First-principles data

We ran mBEEF on MgZnS2 [P3m1] (at p = 8 GPa) and found that its calculated lowest direct bandgap is 3.745 eV.
When SnPbTe2 [R-3m] is calculated with hybrid DFT (HSE06), the calculated lowest direct bandgap is 0.719 eV.
When InGaS2Se [Cm] (+0.75% biaxial strain in the (001) plane) is calculated with DD-RSH-CAM, the calculated lowest direct bandgap is 1.920 eV.
When Cd5S3Se2 [I-4m2] (-2% uniaxial strain along [001]) is calculated with optB86b-vdW, the calculated lowest direct bandgap is 0.721 eV.
We ran r²SCANh+SOC on Hg3Zn4Te7 [I-4m2] and found that its calculated lowest direct bandgap is 0.844 eV.
When Pb3Hg2Se5 [R3m] is calculated with r²SCAN+rVV10, the calculated lowest direct bandgap is 0.832 eV.
When lithium hexafluorotitanate [P-31m] (+1.12% [0001]/[1-100] shear strain) is calculated with hybrid DFT (HSE06), the calculated lowest direct bandgap is 6.979 eV.
When In4GaAs5 [I-4] is calculated with hybrid DFT (HSE06), the calculated lowest direct bandgap is 0.527 eV and the direction-averaged hole mass mh (harmonic mean) is 0.077 m_e. In experiments on In0.8Ga0.2As (alloy, zinc blende, F-43m), the band gap is 0.56 eV (film, 77 K, photoluminescence).
When Sr2GeO4 [Ama2] is calculated with DFT (r2SCAN), the calculated lowest direct bandgap is 3.969 eV.
When PtCl3I [C2/m] is calculated with LC-ωPBE+SOC, the calculated lowest direct bandgap is 6.119 eV.
When CB4Cl6O [R3m] (at 3 GPa) is calculated with rVV10, the calculated lowest direct bandgap is 3.853 eV.
When Mo2SSe2Te [Pm] ((001) in-plane biaxial strain of +1%) is calculated with HSE06+D3, the calculated lowest direct bandgap is 1.856 eV, the strain energy is 2.713 meV atom⁻¹ and the ⟨σ∥⟩ (tension positive) is 2.191 GPa.
When Pb4SSe2Te [R3m] (at p = 2 GPa) is calculated with hybrid DFT (HSE06), the calculated lowest direct bandgap is 0.779 eV.
We ran HISS on MgBi4O8 [P-1] ((001) in-plane biaxial strain of +1%) and found that its calculated lowest direct bandgap is 2.761 eV, its strain energy is 1.694 meV atom⁻¹ and its ⟨σ∥⟩ (tension positive) is 1.750 GPa.
When RbScO2 [I-42d] is calculated with WC, the calculated lowest direct bandgap is 3.479 eV.
We ran hybrid DFT (HSE06) on LuCN2F [Cmcm] (lattice parameters set to LaCN2F values) and found that its calculated lowest direct bandgap is 4.629 eV.
We ran BEEF-vdW on Sc3In2YN6 [Amm2] and found that its calculated lowest direct bandgap is 0.719 eV.
When Ga2C [P6_3/mmc] (lattice parameters set to Al2C values) is calculated with hybrid DFT (HSE06), the calculated lowest direct bandgap is 2.248 eV.
We ran DFT (LDA) on Ga4CO4 [I-4] and found that its calculated lowest direct bandgap is 2.196 eV.
When potassium metaarsenate [R-3] is calculated with GW (G0W0@r²SCAN), the calculated lowest direct bandgap is 6.173 eV.
We ran rev-vdW-DF2 on strontium hexafluorogermanate [Fm-3m] ((111) in-plane biaxial strain of -2.4%) and found that its calculated lowest direct bandgap is 5.853 eV.
We ran hybrid DFT (HSE06) on scheelite-type LuVO4 [I41/a] (+1.5% shear strain between [100] and [001]) and found that its calculated lowest direct bandgap is 4.175 eV. When unstrained LuVO4 (I41/amd) is measured, the band gap is 3.87 eV (luminescence excitation spectra).
When SnGe2STe2 [P3m1] (at p = 1 GPa) is calculated with hybrid DFT (HSE06), the calculated lowest direct bandgap is 0.805 eV.
We ran revM06 on InAl2P3 [P3m1] and found that its calculated lowest direct bandgap is 4.121 eV.
When Cd2Zn3S2Se3 [R3m] is calculated with DFT (PBEsol), the calculated lowest direct bandgap is 0.684 eV.
We ran AM05 on BaBiSbO6 [P312] and found that its calculated lowest direct bandgap is 2.035 eV.
We ran PBE0 on AuSbS2 [Pm] and found that its calculated lowest direct bandgap is 2.195 eV.
When CsRb2KF4 [Imm2] is calculated with hybrid DFT (HSE06), the calculated lowest direct bandgap is 6.700 eV.
When Sc5AlN6 [P-3m1] is calculated with DFT (r2SCAN), the calculated lowest direct bandgap is 1.601 eV.
We ran HSE12s on Cs2PbCl2At2 [I4/mmm] (at 3 GPa) and found that its calculated lowest direct bandgap is 2.685 eV.
When wurtzite silicon carbide (uniaxial strain ε = +1% along [11-20]) is calculated with SOGGA11-X, the calculated lowest direct bandgap is 6.934 eV. Experimentally, unstrained SiC (cubic, F-43m) has a smallest direct gap of 6.0 eV (300 K).
When AgInTe2O8 [C2/m] is calculated with DFT (r2SCAN), the calculated lowest direct bandgap is 0.477 eV.